{"compound": "NaNbSe₂", "space_group": "P6₃/mmc, no. 194", "method": "MACE-MPA-0 (machine-learned potential)", "frequency of the lowest Γ-point optical mode (negative values denote imaginary frequencies) [cm⁻¹]": 34.14}
{"compound": "BGaN₃Sc", "space_group": "P3m1, no. 156", "method": "HSEsol", "theoretical lowest direct band-gap energy E_dir [eV]": 3.447}
{"compound": "AgAl", "space_group": "Pmmn, no. 59", "system": "+2.4% biaxial (010) strain at constant perpendicular cell length", "method": "PET-MAD-S 1.6 (machine-learned potential)", "remark": "without LO-TO splitting", "ω_max(Γ) [cm⁻¹]": 244}
{"compound": "Sb", "space_group": "Pm3̄m, no. 221", "system": "relaxed from P21/m", "method": "PET-MAD-S 1.6 (machine-learned potential)", "G_VRH [GPa]": 25.77, "isotropic Young's modulus in the Voigt–Reuss–Hill (VRH) scheme [GPa]": 66.46, "elastic stiffness constant C11 [GPa]": 127.5, "elastic stiffness constant C12 [GPa]": 15.27, "elastic stiffness constant C44 [GPa]": 14.43, "energy relative to the Pm3̄m phase [meV per atom]": -0.66, "experiment": "Sb (R-3m): Young's modulus 80 GPa (293 K); Sb (trigonal, R-3m): shear modulus 20 GPa"}
{"compound": "Cd₂S₅Se₃Zn₆", "space_group": "P3m1, no. 156", "method": "Stillinger-Weber (force field)", "frequency of the lowest Γ-point optical mode (negative values denote imaginary frequencies) [cm⁻¹]": 30.13}
{"compound": "Hg2SnSe4", "space_group": "I-4", "system": "-1% biaxial strain in the (001) plane", "method": "DFT-LDA", "atomic volume [Å³ per atom]": 27, "experiment": "unstrained Hg2SnSe4 (I-4): volume 27.55 Å³/atom (diffraction)"}
{"compound": "Ba₂O₆SnTi", "space_group": "P4/mmm, no. 123", "system": "+2% isotropic strain within the (100) plane", "method": "PET-OMat-S+D3(BJ) (machine-learned potential)", "atomic volume [Å³ per atom]": 14}
{"compound": "AgAl₅S₈", "space_group": "F4̄3m, no. 216", "method": "HSE06@PBE", "theoretical VBM–CBM gap [eV]": 2.4}
{"compound": "CdHgZnSe3", "space_group": "P3m1", "method": "DFT (r2SCAN)", "atomic volume [Å³ per atom]": 27}
{"compound": "Mn₃NiZn₄", "space_group": "Cmmm, no. 65", "method": "SevenNet-l3i5 (machine-learned potential)", "remark": "without LO-TO splitting", "ω_max(Γ) [cm⁻¹]": 283}
{"compound": "AgErSn", "space_group": "F4̄3m, no. 216", "method": "SevenNet-0 (machine-learned potential)", "remark": "without LO-TO splitting", "ω_max(Γ) [cm⁻¹]": 138}
{"compound": "AlLiTe₂", "space_group": "R3m, no. 160", "method": "MACE-MPA-0 (machine-learned potential)", "frequency of the lowest Γ-point optical mode (negative values denote imaginary frequencies) [cm⁻¹]": 38.18}
{"compound": "BaPb₃", "space_group": "R3̄m, no. 166", "system": "under uniaxial strain of +1% in the [0001] direction", "method": "DFT-LDA", "atomic volume [Å³ per atom]": 31}
{"compound": "AgCdMnNi", "space_group": "P4mm, no. 99", "method": "LAK", "D(E) averaged from about 0.2 eV below to about 0.2 eV above EF [states/eV per atom]": 0.524, "mean Fermi velocity ⟨vF⟩ [10⁵ m/s]": 4.756, "electron spin polarization in an energy window around EF [%]": -38.34, "max. atomic spin moment ms [Bohr magnetons]": 4.152}
{"compound": "rock-salt PSn", "system": "under uniaxial strain of -3% in the [001] direction", "method": "MACE-MPA-0 (machine-learned potential)", "remark": "without LO-TO splitting", "ω_max(Γ) [cm⁻¹]": 195}
{"compound": "AlAsGaIn₂P₃", "space_group": "Pmm2, no. 25", "system": "external pressure of 2 GPa", "method": "HSE06@PBE", "theoretical VBM–CBM gap [eV]": 1.7}